Simulation summary

[r2SCAN] Zn3P2S8 [P-4n2]: calculated bandgap energy = 2.72 eV; vs measured: band gap = 3.12 eV (optical)
[r²SCAN+U] VTi2O4 [Fdd2]: bulk modulus K = 176 GPa
[r2SCAN] thallium monosulfide (TlS) [R-3m]: magnetic moment per atom = 0.00 Bohr magnetons per atom
[r2SCAN] Ho2TeS2 [Immm] (remark: without LO-TO splitting): highest-frequency Γ mode without LO–TO splitting = 311 1/cm
[B3LYP] Al8InAg16B7S32 [I-4]: calculated bandgap energy = 3.17 eV
[r2SCAN] V6Ta7 [R-3m]: elongation of the equilibrium crystal shape = 1, Wulff shape flatness = 1.02, percentage of total facet area from the dominant form in the equilibrium morphology = 24 %, area-weighted mean surface energy from the Wulff construction = 2.801 J m⁻², ΔE_f (5 nm particle) = 0.284 eV per atom, Wadell sphericity of the Wulff polyhedron = 0.98
[r2SCAN] Fe5GaGe2 [I4/mmm]: formation energy from the elements = 0.01 eV per atom
[HSE06] Bi4ZnO9 [P2/c]: calculated minimum direct band gap = 2.60 eV, calculated SOC-corrected band gap = 2.56 eV, ρ_calc = 8.63 g/cc, energy above the convex hull of competing phases = 86 meV/atom
[HSE06] VMgO2 [R-3m]: highest magnetic moment on any atom = 2.17 μ_B, magnetic polarization J = 0.00 T, magnetic energy difference ΔE = E_other − E_FM (lowest-energy other order) = -271 meV per magnetic atom
[r2SCAN] gallium(III) antimonide (GaSb): ρ_calc = 5.52 g/cc, energy above the convex hull of competing phases = -235 meV/atom, atomization energy per atom = 2.93 eV per atom; vs measured: density = 5.619 g/cm³ (single crystal, 293 K), cohesive energy = 2.96 eV per atom (heats of formation)
[r²SCAN+rVV10] scheelite-type KTcO4 [I41/a]: ρ_calc = 3.43 g/cc, energy above the convex hull of competing phases = -154 meV/atom, atomization energy per atom = 5.03 eV per atom
[r²SCANh] Ti7VO16 [Immm]: formation energy from the elements = -3.27 eV per atom